Crystal; Space group; Case; Functional; Remark; Result; experiment
Au4Pd6LaBa; Immm; -; HISS; -; V/N 20 Å3/atom; -
SrInSiH; P3m1; -; r2SCAN; -; harmonic average of the effective mass of holes over crystal directions 0.177 m0; -
InPdPtY; F-43m; -; LAK; -; "density of states within about 0.2 eV of the Fermi energy 0.452 states/eV per atom; Fermi-surface average of v_F 7.382 10⁵ m/s"; -
TiO2-B; -; -; PBEsol; -; V/N 12 Å3/atom; TiO2 (P42/mnm): volume = 10.38 Å³/atom (diffraction)
ZnZr4Mg; P4/mmm; -; HSE06; -; lowest zone-centre optic mode frequency (negative when imaginary) 84.27 cm^-1; -
Sc6Mg2CO; Fm-3m; -; SevenNet-0 (machine-learned potential); -; V/N 18 Å3/atom; -
Ga2MgGeN4; I-42m; -; PBEsol+D3(BJ); -; electron band mass 0.19 m0; -
orthorhombic HgO; -; +2.25% [100]/[001] shear strain; rVV10; without LO-TO splitting; maximum zone-center phonon frequency (no LO-TO splitting) 534 cm^-1; -
ScOI; C2/m; -; HSE06+D3(BJ); -; formation enthalpy -3.0 eV/atom; -
LiZnSeCl; R3m; -; PBEsol; -; electron band mass 0.18 m0; -
Sc2Se; P63/mmc; -; PBEsol; -; "basal-plane resistivity due to electron-phonon scattering at 300 K 102.1 μΩ-cm; ρ_ph(300 K) along c 85.83 μΩ-cm; electron-phonon coupling constant λ 0.524; average distance an electron travels between collisions at 300 K 1.595 nm"; -
ZnCdSi2SbP3; P1; under an applied pressure of 6 GPa; HSE06; -; lowest zone-centre optic mode frequency (negative when imaginary) 63.72 cm^-1; -